DFT results

At the DFT-r2SCAN level, YRuH3 in Pm-3m shows a calculated bandgap energy of 0.00 eV. At the r2SCAN+rVV10 level, Hg(IO3)2 in P21 shows a volume of 15.9 Å³ per atom. Measurements on it find a volume of 15.78 Å³/atom (diffraction). According to DFT-r2SCAN, Sr$_3$ZnSb$_2$O$_9$ in P$\bar{3}$m1 has a formation enthalpy of -2.32 eV atom⁻¹. At the DFT-r2SCAN level, double perovskite Bi$_2$FeCrO$_6$ shows a magnetic moment of 0.20 Bohr magnetons per atom. According to DFT-r2SCAN, MnP in P63/mmc has a magnetic energy difference ΔE = E$_{other}$ − E$_{FM}$ (lowest-energy other order) of -37 meV per magnetic atom. At the r2SCAN+rVV10 level, Li2TiTeO6 in R3 shows a formation enthalpy of -2.24 eV atom⁻¹. At the DFT-r2SCAN level, Ba3In2Ge2 in Immm shows a magnetic moment of 0.00 Bohr magnetons per atom. At the DFT-r2SCAN level, calcite-type InBO$_3$ in R$\bar{3}$c shows a zero-frequency permittivity ε(0) used in polaron modelling of 9.4. According to DFT-r2SCAN, intermetallic LaBe$_2$Al in R$\bar{3}$m has a volume of 18.4 Å³ per atom. At the r2SCAN+rVV10 level, CsBaI$_3$ (cesium barium iodide) in Cmcm shows a formation enthalpy of -1.94 eV atom⁻¹. At the DFT-r2SCAN level, Lu$_3$BeB$_5$ (lutetium beryllium boride) in P$\bar{6}$2m shows a hyperbolic window width ΔE of 0.00 eV, a CIELAB chroma of 3, a L* of 73, an a* (+ red, − green) of 1, a b* (yellowness/blueness) of 3 and a lowest principal plasma energy of 4.78 eV. At the r2SCAN+rVV10 level, CaLa3ON3 in R3m shows a formation enthalpy of -1.97 eV atom⁻¹. According to PBEsol against the same mixture, V$_2$B$_3$ (vanadium boride) in Cmcm (compare: mixture) has a PBEsol energy relative to the mixture of competing phases of -3 meV atom⁻¹. According to r2SCAN, of the electrons alone, at long wavelengths, AuAlGeTe$_3$ in R3m has a linear birefringence of 0.881 and a RI of 4.731. According to Boltzmann transport at a constant relaxation time (r2SCAN's bands fitted to HSE06's, with spin-orbit coupling), RbK2Au3As2 in R-3m, rhombohedral has a transport effective mass of holes for p = 10²⁰ cm⁻³ at 600 K of 0.72 m_e, a Seebeck coefficient at 600 K and a hole concentration of 10²⁰ cm⁻³ in the constant relaxation time approximation of 178 μV K⁻¹, an n-type PF_best/PF_worst at 600 K and the optimal doping for the best axis of 2.2, a p-type PF_best/PF_worst at 600 K and the optimal doping for the best axis of 1.8, a Fermi surface complexity factor at 600 K for an electron concentration of 10²⁰ cm⁻³ of 2.1 and a N$_v$*K* for holes (p = 10²⁰ cm⁻³, T = 600 K) of 1.3. According to DFT-r2SCAN, Ga$_2$GeTe$_4$ in P$\bar{3}$m1 has a crystal density of 5.36 g/cm^3, an E$_{compound}$ − E$_{competing}$ phases of 49 meV atom⁻¹ and a crystal binding energy relative to isolated atoms of 2.90 eV atom⁻¹. At the r2SCAN+rVV10 level, Ta3O7F in P2/c shows a crystal density of 8.48 g/cm^3, an E$_{compound}$ − E$_{competing}$ phases of -18 meV atom⁻¹ and a crystal binding energy relative to isolated atoms of 7.37 eV atom⁻¹. According to r2SCAN+rVV10, SrSnBrF$_3$ in P4/nmm has a crystal density of 4.70 g/cm^3 and a crystal binding energy relative to isolated atoms of 4.44 eV atom⁻¹. According to r2SCAN+rVV10, CaAl2O(BO3)2 in R32 has a calculated bandgap energy of 5.27 eV. At the DFT-r2SCAN level, K$_2$Hf(BO$_3$)$_2$ in P$\bar{3}$ shows a magnetic moment of 0.00 Bohr magnetons per atom. At the r2SCAN, Reuss's bound at 300 K level, NiGa5 in I4/mcm shows a bulk modulus (Reuss bound) at 300 K calculated with r²SCAN of 81.5 GPa. According to Boltzmann transport with scattering in proportion to the density of states (r2SCAN's bands fitted to HSE06's, with spin-orbit coupling), Bi$_2$MgI$_2$ (bismuth magnesium iodide) in R$\bar{3}$m (temperature: 300, bands: hse06, doping: 19) has an n-type Seebeck coefficient S (10¹⁹ cm⁻³, 300 K, DOS-proportional scattering) of -140 μV K⁻¹ and a S (p = 10¹⁹ cm⁻³, T = 300 K, 1/τ ∝ DOS) of 141 μV K⁻¹. At the r2SCAN+rVV10 level, Zn2(Se2O4)(SeO3) in Cm shows a crystal density of 4.03 g/cm^3, an E$_{compound}$ − E$_{competing}$ phases of 104 meV atom⁻¹ and a crystal binding energy relative to isolated atoms of 3.64 eV atom⁻¹. At the r2SCAN+rVV10 level, Li$_2$BaBr$_4$ (lithium barium bromide) in I$\bar{4}$2m shows a crystal density of 3.95 g/cm^3 and a crystal binding energy relative to isolated atoms of 3.58 eV atom⁻¹. According to PET-OMat, quasi-harmonic to first order, on a structure that the potential relaxed and DFT didn't, Ni2MnO4 in Cmmm has a thermal expansion coefficient along the c axis at 300 K from a machine-learned potential of 8.9 10⁻⁶/K. According to DFT-r2SCAN, K$_3$Na$_2$F$_5$ (potassium sodium fluoride) in I4/mmm (remark: without LO-TO splitting) has a maximum zone-center phonon frequency (no LO-TO splitting) of 370 cm^-1. According to DFT-PBEsol, 1T-PtTe$_2$ has a resistivity ρ at 300 K of 18.4 μΩ cm. At the DFT-PBEsol level, TiNiP$_8$ (titanium nickel phosphide) in P$\bar{3}$1c shows a volume of 14.6 Å³ per atom. At the r2SCAN+rVV10, without spin-orbit coupling level, SrMgNiH$_4$ (strontium magnesium nickel hydride) in P2$_1$3 shows an effective mass of electrons of 1.28 m_e. At the r2SCAN+rVV10 level, Th3P4-type Nd$_3$Te$_4$ shows a crystal density of 7.30 g/cm^3, an E$_{compound}$ − E$_{competing}$ phases of 41 meV atom⁻¹ and a Fermi-level density of states of 0.67 per eV per atom. In experiments on it, the density is 7.41 g/cm³ (cubic, theoretical density). According to DFT-r2SCAN, intermetallic DyCd$_2$In in P4/mmm has a volume of 23.6 Å³ per atom. According to DFT-r2SCAN, BiTaOF$_6$ in P2$_1$ has a crystal density of 5.99 g/cm^3, an E$_{compound}$ − E$_{competing}$ phases of 24 meV atom⁻¹ and a crystal binding energy relative to isolated atoms of 5.08 eV atom⁻¹.